| Crystal | Space group | Method | G-modulus [GPa] | Young's modulus (Y) [GPa] | Poisson's ratio | Mass per unit volume [g/cm^3] | Bulk modulus [GPa] | AU | lab value |
|---|---|---|---|---|---|---|---|---|---|
| La2CoPd3As4 | P-4m2 | DFT (r2SCAN) | 41.7 | 111 | 0.34 | 8.23 | 113 | 0.26 | - |
| troilite (FeS) | P-62c | DFT (r2SCAN) | 29.5 | 79.2 | 0.34 | 4.84 | 84.5 | 1.4 | density 4.74 g/cm³ (α, hexagonal, 298 K), bulk modulus 73 GPa (300 K, compression data) |
| Pb3SnTe4 | Pm-3m | r2SCAN+rVV10 | 28.4 | 70.3 | 0.24 | 7.72 | 45.1 | 2.5 | - |
| Zr5S2 | C2/c | DFT (r2SCAN) | 46.5 | 124 | 0.33 | 6.28 | 125 | 0.52 | - |
| Mg2Ru5B4 | Pbam | DFT (r2SCAN) | 129 | 329 | 0.28 | 8.06 | 245 | 0.27 | - |
| Ca2ScPt4Ge3 | P-4m2 | DFT (r2SCAN) | 21.3 | 59.8 | 0.41 | 9.74 | 96.0 | 5.0 | - |
| Ti3PtN | I4/mcm | DFT (r2SCAN) | 94.6 | 247 | 0.31 | 8.61 | 211 | 0.25 | - |
| GaCr4Te8 | F-43m | r2SCAN+rVV10 | 16.0 | 42.6 | 0.33 | 6.11 | 42.8 | 0.01 | - |
| BaAg2BSe4 | I-42m | DFT (r2SCAN) | 20.5 | 54.6 | 0.33 | 5.98 | 50.0 | 0.50 | - |
| NdOs4B4 | P42/n | DFT (r2SCAN) | 114 | 300 | 0.32 | 13.7 | 271 | 0.40 | - |
| MgInGa | Amm2 | DFT (r2SCAN) | 11.8 | 32.9 | 0.39 | 5.50 | 50.4 | 0.53 | - |
| K3NaTh2O6 | C2/c | DFT (r2SCAN) | 31.5 | 81.0 | 0.29 | 5.45 | 61.8 | 0.53 | - |